{"compound": "Ru2AgCu3", "space_group": "Amm2", "system": "-1.5% uniaxial strain along [001]", "method": "rMS-RPBEl", "calculated band gap [eV]": 0.00}
{"compound": "MnP-type PdSi", "space_group": "Pnma", "method": "SCAN+rVV10", "calculated band gap [eV]": 0.00, "measured": "band gap 0 eV (B31, a metal, no gap)"}
{"compound": "Pd3Sn intermetallic", "space_group": "P63/mmc", "method": "TM", "calculated band gap [eV]": 0.00}
{"compound": "C31H16Br2N9", "space_group": "P-1", "method": "rVV10", "remark": "doubtful: the gap is so narrow that the bands may be crossed or inverted", "calculated band gap [eV]": 0.02}
{"compound": "UCuSn intermetallic", "space_group": "P63/mmc", "system": "(0001) in-plane biaxial strain of +3%", "method": "AM05", "calculated band gap [eV]": 0.00, "measured": "unstrained UCuSn (CaIn2 type, P63/mmc): band gap 0 eV (a metal, no gap)"}
{"compound": "Mn2SeTe", "space_group": "Cm", "method": "DFT-LDA", "calculated band gap [eV]": 0.95, "measured": "Mn2SeTe (alloy, P63mc): band gap 2.7 eV (film, UV-visible optical transmission)"}
{"compound": "K4Au2PBi", "space_group": "Amm2", "method": "LMBJ", "calculated band gap [eV]": 1.72}
{"compound": "MoFe2Pt3", "space_group": "P4/mmm", "system": "-0.8% biaxial strain in the (001) plane", "method": "GGA-PBEsol", "calculated band gap [eV]": 0.00}
{"compound": "lead mercury zinc telluride Pb2HgZn2Te5", "space_group": "R3m", "method": "HSE12", "calculated band gap [eV]": 0.95}
{"compound": "Ga2ZnIr2Co2Ru", "space_group": "P4mm", "method": "HISS", "calculated band gap [eV]": 0.00}
{"compound": "tetragonal Ti3Bi4O12", "system": "under an applied pressure of 5 GPa", "method": "HSE", "calculated band gap [eV]": 3.19, "measured": "Ti3Bi4O12 (phase not stated) at ambient pressure: band gap 2.9 eV"}
{"compound": "ScAgZn4 intermetallic", "space_group": "P63mc", "method": "rev-vdW-DF2", "calculated band gap [eV]": 0.00}
{"compound": "CsKInBi intermetallic", "space_group": "R3m", "system": "under an applied pressure of 1.5 GPa", "method": "HSE", "calculated band gap [eV]": 0.73}
{"compound": "InBAsSb", "space_group": "P4/mmm", "method": "DFT-LDA", "calculated band gap [eV]": 0.00}
{"compound": "Ba2OsN2", "space_group": "I4/mmm", "method": "DFT-LDA", "remark": "doubtful: the gap is so narrow that the bands may be crossed or inverted", "calculated band gap [eV]": 0.06}
{"compound": "yttrium cobalt germanide YCo2Ge2", "space_group": "I4/mmm", "method": "PBEsol+U", "calculated band gap [eV]": 0.00}
{"compound": "C3H9ClSi", "space_group": "P21/m", "system": "under an applied pressure of 8 GPa", "method": "rVV10", "calculated band gap [eV]": 5.84}
{"compound": "barium iridium rhodium oxide BaIrRhO6", "space_group": "P-31m", "method": "SOGGA", "calculated band gap [eV]": 0.00}
{"compound": "calcium hafnium sulfide Ca6HfS8", "space_group": "Fm-3m", "system": "uniaxial strain ∥ [111]: +3%", "method": "GGA-PBEsol", "calculated band gap [eV]": 2.05}
{"compound": "Y3Ni4Zn2 intermetallic", "space_group": "C2/m", "method": "AM05", "calculated band gap [eV]": 0.00}
{"compound": "Ga7PAs2Sb4", "space_group": "R3m", "method": "DFT-LDA", "calculated band gap [eV]": 0.00}
{"compound": "gallium aluminum selenide GaAl2Se3", "space_group": "C2/m", "system": "with the lattice vectors of GaAl2Te3", "method": "rev-vdW-DF2", "calculated band gap [eV]": 0.92}
{"compound": "Hg4SnSeTe4", "space_group": "I4/mmm", "method": "r²SCAN", "calculated band gap [eV]": 0.00}
{"compound": "Sb2S2Se", "space_group": "R-3m", "method": "HSE06+D3", "calculated band gap [eV]": 1.02, "measured": "Sb2S2Se (alloy, Pnma): band gap 1.42 eV (film, optical transmission)"}